DFT results

crystal  symmetry  case  theory  remark  result  measured
ordered In0.5Ga0.5P0.25Sb0.75  Pmm2  -  PBEsol+D3(BJ)  -  calculated band gap 0.00 eV  -
α-quartz SiO2(0001) slab  -  5.5 Å film  PET-OMAD-S (machine-learned potential)  -  surface energy 2.35 J m⁻²  SiO2 (quartz, P3121): mean surface energy 0.78 J/m² (powder)
In3PAsSb(11-20) slab  P3m1  6.6 Å film  HSEsol  -  calculated Eg^dir 1.203 eV  -
chalcopyrite-type ZnSiP2(110) slab  -  9.5 Å film  r²SCAN  -  CBM depth below vacuum 4.61 eV  -
Al6P3As2Sb  C2  (100) surface, 12.0 Å film  HSE03  -  E_vac − E_VBM 5.62 eV  -
CrB-type NbB(001) slab  -  4.8 Å film  GGA-PBE  -  workfunction 3.68 eV  NbB (Cmcm): work function 3.58 eV (extrapolated to 0 K from linear high-temperature dependence)
Ge3C(11-20) slab  P-6m2  3.6 Å film  r²SCAN  doubtful: it includes the strain energy of another functional's geometry  surface energy 0.31 J m⁻²  -
TiCuO2(11-20) slab  R-3m  8.7 Å film  rev-vdW-DF2  doubtful: it includes the strain energy of another functional's geometry  surface energy 1.30 J m⁻²  -
ordered Ba0.5Sr0.5TiTe3  P-6m2  -  GGA-PBE  doubtful: the cell and its end members may not have kept one structure  enthalpy of mixing ΔH_mix from the P63/mmc end members BaTiTe3 and SrTiTe3 1.399 meV atom⁻¹  -
alpha-CdSO4(100) slab  Pmn2_1  6.6 Å film  PBE+D3  -  CBM depth below vacuum 4.80 eV  -
alpha-GeSe  Pnma  nanosheet, 3 layers  HSE06@PBE  -  calculated band gap 1.39 eV  GeSe (Pnma): band gap 1.26 eV (nanostructure, 4 layers, diffuse reflectance)
MoMn  Cmmm  (010) surface, 8.5 Å film  GGA-PBEsol  -  calculated band gap 0.00 eV  -
InScZnO4  R3m  -  PW91  doubtful: it includes the strain energy of another functional's geometry  formation energy per atom -2.24 eV/atom  -
ordered Mg0.8Cd0.2O  Immm  -  GGA-PBE  -  softest optical mode frequency at q = 0 (negative if unstable) 98.71 cm⁻¹  -
B2 FeCo  -  -  GGA-PBEsol  -  V/N 11.1 Å³/atom  volume 11.66 Å³/atom (diffraction)
HfC  P6_3/mmc  -  GGA-PBEsol  -  V/N 14.5 Å³/atom  -
BN  -  (110) film, about 9 Å thick, with In for the outermost B  AM05  -  electronic DOS in a window of about ±0.2 eV centered on the Fermi energy 0.234 states/eV per atom  -
Cd4CsAs3  P4/mmm  Ba_{Cs}, 1 in 4  PET-MAD-S 1.6+D3(BJ) (machine-learned potential)  -  ΔE_sub -1.08 eV  -
CsCl-type TlI  Pm-3m  (110) surface, 5.9 Å film  DFT-LDA  doubtful: it includes the strain energy of another functional's geometry  surface energy 0.16 J m⁻²  -
Fe3Mn  P4/mmm  Vac_{Mn}^0, 32-atom cell, Mn-rich  PET-OMat-S (machine-learned potential)  -  formation energy 1.98 eV  -
Pd8PI  P-4  Te_{P}, 1 in 4  r²SCAN  -  electronic DOS in a window of about ±0.4 eV centered on the Fermi energy 0.488 states/eV per atom  -
W3Nb2  I4/mmm  Vac_{W}^0 (next to 8 W), 25-atom cell  DFT-LDA  -  electronic DOS in a window of about ±0.4 eV centered on the Fermi energy 0.766 states/eV per atom  -
AlBN2  P-4m2  C_{N}, 1 in 16  HSE06@PBE  -  calculated gap between the highest occupied and lowest unoccupied levels 1.815 eV; total spin magnetic moment of the cell 1 μ_B; highest spin magnetic moment among all atomic sites 0.208 μ_B  -
TiCoGa5  P4/mmm  neutral Co-on-Ga antisite (12-fold site), 28-atom cell, from the pure elements  PET-OMat-S (machine-learned potential)  -  formation energy -0.85 eV  -
SnHf2S6  C2/m  nanosheet, 2 layers  PW91  -  E_vac − E_VBM 6.59 eV  -
SnSi5(11-20) slab  P3m1  8.0 Å film, hydrogen-capped  r²SCAN  -  CBM depth below vacuum 3.42 eV  -
Al5PAs4  I-4  neutral As-on-Al antisite (next to 3 As and 1 P), 30-atom cell  GGA-PBEsol  -  average displacement of first-nearest-neighbor atoms away from the defect site 0.131 Å; maximum host-atom displacement Δr_max 0.147 Å  -
SnS(110) slab  Pnma  3.8 Å film  HSE06@PBE  -  calculated Eg^dir 1.611 eV  bulk SnS (alpha-SnS, orthorhombic Pnma): smallest direct gap 1.3 eV (single crystal, 300 K, spectroscopic ellipsometry)
ordered In0.5Ga0.5N  P-4m2  Vac_{Ga}^0, 32-atom cell  GGA-PBEsol  -  average displacement of first-nearest-neighbor atoms away from the defect site 0.323 Å; maximum host-atom displacement Δr_max 0.325 Å  -
KSnAs  -  (10-10) film, about 7 Å thick, with Sb for the outermost As  GGA-PBEsol  -  CBM depth below vacuum 3.04 eV  -
InAlS3  Cm  sheet, 1 layer  r2SCAN+D3(BJ)  doubtful  E_vac − E_VBM 6.83 eV  -
CdPdO3  Cc  -  SevenNet-l3i5+D3(BJ) (machine-learned potential)  without LO-TO splitting  ω_max(Γ) 602 cm⁻¹  -